Calculated properties

Compound & Symmetry & measured & Theory & Δn(ω→0) in the IPA & Static refractive index in the independent-particle approximation \\
\hline
foordite (SnNb2O6) & - & - & r2SCAN+rVV10 with independent particles and HSE06's gap, at long wavelengths & 0.225 & 2.46 \\
trigonal Sr2AgAs2H & #156 & - & r2SCAN with independent particles and r2SCAN's gap, at long wavelengths & 0.863 & 3.40 \\
hexagonal NaSnAs & #186 & - & r2SCAN+rVV10 with independent particles and r2SCAN+rVV10's gap, at long wavelengths & 0.457 & 3.32 \\
monoclinic TiNb2O7 & #8 & TiNb2O7 (alloy, C2/m): refractive index = 2.37 (at 589 nm, spectroscopic ellipsometry) & r2SCAN with independent particles and HSE06's gap, at long wavelengths & 0.025 & 2.20 \\
In2(BF4)F & Pnnm & - & r2SCAN with independent particles and HSE06's gap, at long wavelengths & 0.089 & 1.82 \\
triclinic Ca2Hg3Zn2F10 & #2 & - & r2SCAN with independent particles and HSE06's gap, at long wavelengths & 0.448 & 1.88 \\
orthorhombic Na2AuSb & #63 & - & r2SCAN+rVV10 with independent particles and r2SCAN+rVV10's gap, at long wavelengths & 1.826 & 3.91 \\
orthorhombic CaSnSiS4 & #62 & - & r2SCAN+rVV10 with independent particles and HSE06's gap, at long wavelengths & 0.025 & 2.41 \\